DFT results

We ran r2SCAN meta-GGA on Ba6Ca7 (C2/m) (remark: the magnetic order is undecided) and found that its maximum local magnetic moment is 0.02 μ_B, its saturation magnetisation μ_0M_s is 0.01 T and its spin polarization ratio at the Fermi energy (absolute value) is 4 %. When La2Sn3 (P-1) is calculated with r2SCAN meta-GGA, the ρ is 6.96 g/cc, the energy above the convex hull of competing phases is -8 meV/atom, the cohesion energy is 4.37 eV per atom and the total density of states (TDOS) at EF is 0.43 per eV per atom. We ran band alignment in G0W0 (on r²SCAN's bands) on the (010) face of silver zinc gallium sulfide AgZnGaS3 (Cm) and found that its ionization energy (G0W0) is 6.54 eV. We ran r2SCAN meta-GGA on the strontium lanthanum oxide Sr5LaO6 (C2/m) and found that its heat of formation is -2.96 eV per atom. We ran r²SCAN+rVV10 on Tl2MgSiSe4 (I-42m) and found that its bulk modulus is 33 GPa. We ran r²SCAN+rVV10 on CoSbS (P2_13) and found that its V/N is 16.4 A^3/atom. When CoSbS (Pmn21) is measured, the volume is 17.15 Å³/atom (diffraction). We ran r²SCAN+rVV10 on the Sr-Sn compound SrSn (Cmcm) and found that its computed Eg is 0.00 eV. We ran r2SCAN meta-GGA on a neutral Se-site vacancy in bismuth gold selenide Bi3AuSe2 (P-3m1) (Se-rich growth conditions) and found that its energy of formation is 1.15 eV. We ran r²SCANh on the thallium mercury telluride Tl2Hg3Te4 (C2/c) and found that its computed Eg is 1.65 eV. In the lab, Tl2Hg3Te4 (C2/c) shows an optical gap of 0.9 eV (at an unstated temperature). When the (310) face of hafnium zirconium carbide Hf4ZrC5 (I4/m) is calculated with r2SCAN meta-GGA (remark: on (310), C next to Hf, H to C), the r2SCAN dissociative adsorption energy of CH4 (adjacent fragments) is 0.75 eV. We ran DFT (PBEsol) on the (4-3-11) face of La-Pd compound La3Pd4 (R-3) and found that its work function Φ is 3.08 eV. We ran r2SCAN meta-GGA on the strontium iridium oxide Sr2Ir2O7 (Fd-3m) and found that its ρ is 7.86 g/cc, its energy above the convex hull of competing phases is 71 meV/atom, its cohesion energy is 5.11 eV per atom and its total density of states (TDOS) at EF is 0.56 per eV per atom. When rock-salt TiN is calculated with r2SCAN meta-GGA, the equilibrium crystal shape (ECS) elongation is 1, the flatness of the equilibrium crystal habit is 1, the average surface energy γ_avg of the Wulff particle is 1.516 J/m^2 and the E_form (5 nm NP) is -1.809 eV per atom. We ran r²SCAN+rVV10 on RhSn2 (I4/mcm) and found that its bulk modulus is 128 GPa. We ran r²SCAN+rVV10 on Ga3AlP4 (I-42m) and found that its V/N is 20.2 A^3/atom. We ran r2SCAN meta-GGA on NaCa8SmTi10Si10O50 (P1) and found that its bulk modulus is 133 GPa. We ran HSE06 hybrid DFT on Ba8Rh7SbF40 (P-1) and found that its computed electronic band gap Eg with SOC included is 2.00 eV. When the titanium tantalum silicide Ti2TaSi6 (C222) is calculated with r2SCAN meta-GGA, the heat of formation is -0.51 eV per atom. When the (10-11) face of Ru-Ir compound Ru2Ir5 (R-3m) is calculated with r2SCAN meta-GGA, the surface energy is 2.72 J/m^2. When Na2ZrS3 (C2/m) is calculated with r²SCAN+rVV10, the ρ is 3.12 g/cc, the energy above the convex hull of competing phases is -64 meV/atom and the cohesion energy is 4.64 eV per atom. When SrAl2O4 (P21) is calculated with DD-RSH-CAM with spin-orbit coupling, the computed energy by which the lowest direct gap exceeds the band gap with the DD-RSH-CAM functional is 0.08 eV. When the silver niobium telluride Ag3NbTe4 (P-43m) is calculated with HSE06 with spin-orbit coupling, the Eg,dir − Eg (HSE06+SOC) is 0.48 eV and the SOC-induced band gap narrowing (HSE06) is 0.12 eV. When the Li-Ca-Ag compound LiCa4Ag3 (Pmm2) is calculated with r²SCAN+rVV10, the modulus of elasticity in shear is 13 GPa and the Young's modulus E is 35 GPa. When NiMnV4O12 (P-1) is calculated with r²SCAN+U (remark: the magnetic order is undecided), the maximum local magnetic moment is 4.08 μ_B, the saturation magnetisation μ_0M_s is 0.00 T and the energetic preference for ferromagnetism over the lowest-lying alternative ordering is 0.0 meV per magnetic atom. We ran r²SCAN+rVV10 on Ag7CoSb8S8 (P1) and found that its heat of formation is -0.10 eV per atom. When the (10-2) face of silver tin telluride Ag3SnTe3 (P2_1/c) is calculated with r²SCAN+rVV10 (remark: perhaps lowered by a distortion), the surface energy is 0.33 J/m^2. When Nd2Ti2O5Se2 (I4/mmm) is calculated with r²SCAN+rVV10 (remark: 4f moments left out), the total magnetic moment per atom is 0.00 μB/atom. When the magnesium zinc selenide Mg4ZnSe5 (R3m) is calculated with HSE06 hybrid DFT, the computed Eg is 3.01 eV. When Ti6AuGa (Pm-3) is calculated with r²SCAN+rVV10, the ρ is 7.11 g/cc, the energy above the convex hull of competing phases is 0 meV/atom, the cohesion energy is 4.92 eV per atom and the total density of states (TDOS) at EF is 1.00 per eV per atom. We ran r2SCAN meta-GGA on a neutral Pd-site vacancy in Pd-Ga compound Pd5Ga3 (Pbam) and found that its change in total cell magnetization due to one vacancy is 0.00 μ_B. When Th2Al3Si (Pmm2) is calculated with r2SCAN meta-GGA, the ρ is 7.03 g/cc, the energy above the convex hull of competing phases is 6 meV/atom, the cohesion energy is 5.10 eV per atom and the total density of states (TDOS) at EF is 0.68 per eV per atom. When a neutral Co-site vacancy in Y-Co-Al compound YCoAl2 (Cmcm) (Co-rich growth conditions) is calculated with r2SCAN meta-GGA, the energy of formation is 1.09 eV.